When Al4P3As(11-20) in R3m (thickness t = 9.8 Å) is calculated with PBE, the average nearest-neighbor distance is 2.368 Å, the slab thickness d between the centres of the outermost atoms is 8.581 Å and the shortest interatomic distance is 2.327 Å.

When neutral Vac_{Rh} (site 3 of 3) in RhCuAl2 in Pmm2 (24 atoms per supercell) is calculated with PBEsol, the average displacement of first-nearest-neighbor atoms away from the defect site is -0.101 Å and the maximum host-atom displacement is 0.116 Å.

We ran PBEsol on CaSiGe(11-20) in R3m (thickness t = 5.8 Å) and found that its theoretical band gap is 0.00 eV.

When a (110)-oriented film of CdO (t ≈ 8 Å, outermost Cd atoms replaced with Hg) is calculated with r2SCAN+D3(BJ) (remark: doubtful), the density of electronic states g(E) within roughly 0.2 eV on either side of the Fermi level is 0.239 states/eV per atom.

We ran PBEsol on neutral K_{Lu} in KLuF4 in R-3m (24 atoms per supercell) and found that its average displacement of first-nearest-neighbor atoms away from the defect site is 0.281 Å and its maximum host-atom displacement is 0.332 Å.

When B2 FeAl(110) (thickness t = 10.2 Å) is calculated with PBE, the theoretical band gap is 0.00 eV. In experiments on bulk FeAl (Pm-3m), the band gap is 0 eV (metallic, no gap).

When Br substituting for Se (site 2 of 3) in HfSnSSe3 in P3m1 (8.33% Br) is calculated with PBE+D3(BJ), the theoretical largest spacing between adjacent energy levels near the Fermi level is 0.355 eV and the theoretical energy gap between occupied and unoccupied states is 0.000 eV.

When AlSb(110) (thickness t = 8.7 Å) is calculated with SevenNet-0 (machine-learned potential), the surface formation energy is 0.45 J m⁻².

When KAlMo2O8(10-10) in P-3m1 (thickness t = 9.7 Å) is calculated with HSE06@PBE, the ionization potential is 7.55 eV.

We ran AM05 on orthorhombic ZnSiN2(100) (thickness t = 7.9 Å) (remark: doubtful: it includes the strain energy of another functional's geometry) and found that its surface formation energy is 2.17 J m⁻².

When Ag2CuAl(010) in Cm (thickness t = 4.4 Å) is calculated with PBEsol, the density of electronic states g(E) within roughly 0.2 eV on either side of the Fermi level is 0.508 states/eV per atom.

When VAg3 in Pm-3m is calculated with MACE-MPA-0 (machine-learned potential), the longitudinal wave velocity of the polycrystalline aggregate is 3.416 km s⁻¹, the transverse wave speed c_T in a polycrystalline solid is 1.582 km s⁻¹ and the Θ_D (elastic) is 203.7 K.

We ran r2SCAN on the (11-20) surface of Sn3C2Ge in P3m1 (7.5 Å film) and found that its electron affinity is 4.15 eV.

When a 2D form of WMoSeTe3 in C2/m (2-layer slab) is calculated with PW91, the effective mass of electrons is 1.18 m_0.

When In2GaAs2Sb in P3m1 is calculated with PBE+rVV10L, the density of electronic states g(E) within roughly 0.4 eV on either side of the Fermi level is 0.090 states/eV per atom.

When Ni_{Pt} in Pt (doped with 6.25% nickel) is calculated with LDA, the density of electronic states g(E) within roughly 0.4 eV on either side of the Fermi level is 1.596 states/eV per atom.

We ran PBE0@PBE on HfSSe in Cm and found that its theoretical band gap is 2.17 eV.

We ran WC on a (100) film of NbMnGe4 (about 8 Å thick ({001} on the underlying tetragonal axes), with Pb for the outermost Ge) and found that its density of electronic states g(E) within roughly 0.2 eV on either side of the Fermi level is 0.843 states/eV per atom, its spin polarization around the Fermi energy is -16.02 % and its max. atomic spin moment m_s is 2.528 Bohr magnetons.

We ran PBEsol on WMo2(100) in Fmmm (thickness t = 7.8 Å) and found that its density of electronic states g(E) within roughly 0.2 eV on either side of the Fermi level is 1.114 states/eV per atom.

We ran PBE on PbSnSb2(11-20) in P-6m2 (thickness t = 10.3 Å) (remark: doubtful) and found that its density of electronic states g(E) within roughly 0.2 eV on either side of the Fermi level is 0.505 states/eV per atom.

When a 2D form of WMoS4 in Pmma (1L) is calculated with optB88-vdW, the energy of cleavage is 0.44 J m⁻².

When ZrSnGeSiO8 in P-1 is calculated with HSE06@PBE, the theoretical band gap is 4.28 eV.

We ran HSEsol on a 2D form of InSb3Te6 and found that its theoretical largest spacing between adjacent energy levels near the Fermi level is 0.567 eV and its theoretical energy gap between occupied and unoccupied states is 0.567 eV.

When a 2D form of PbBr2 in P63mc (3-layer slab) is calculated with rev-vdW-DF2 (remark: doubtful), the ionization potential is 7.07 eV.